{"formula": "zincblende InP", "sg": "F4̄3m, no. 216", "xc": "LDA", "directionally averaged hole effective mass (harmonic mean) [m0]": 0.090, "observed": "hole mass = 0.6 m_e (298 K, density-of-states)"}
{"formula": "wurtzite SZn", "sg": "P6₃mc, no. 186", "case": "-2% biaxial strain in the (0001) plane", "xc": "GGA-PBE", "directionally averaged hole effective mass (harmonic mean) [m0]": 0.449, "observed": "unstrained SZn (P63mc): hole mass = 0.49 m_e (in the basal plane, top)"}
{"formula": "spinel MgO₄Rh₂", "xc": "GGA-PBEsol", "remark": "doubtful", "directionally averaged hole effective mass (harmonic mean) [m0]": 2.839}
{"formula": "CdPbSe₂", "sg": "P4̄m2, no. 115", "xc": "WC", "directionally averaged hole effective mass (harmonic mean) [m0]": 0.633}
{"formula": "AlInO₃", "sg": "R3m, no. 160", "xc": "rev-vdW-DF2", "remark": "doubtful", "directionally averaged hole effective mass (harmonic mean) [m0]": 1.531}
{"formula": "ordered Sc₀.₅In₀.₅N", "sg": "P4/nmm, no. 129", "xc": "GGA-PBEsol", "directionally averaged hole effective mass (harmonic mean) [m0]": 0.486, "Hill shear modulus [GPa]": 122.1, "VRH Young's modulus [GPa]": 302.8, "elastic constant C11 [GPa]": 373.7, "elastic constant C12 [GPa]": 80.97}
{"formula": "3R-AgInO₂", "xc": "GGA-PBE", "remark": "doubtful: the gap is so narrow that the bands may be inverted", "directionally averaged hole effective mass (harmonic mean) [m0]": 0.970}
{"formula": "MgSe₂TeZn₂", "sg": "P3m1, no. 156", "case": "on the lattice of CdZn2Se2Te", "xc": "GGA-PBE", "directionally averaged hole effective mass (harmonic mean) [m0]": 0.248}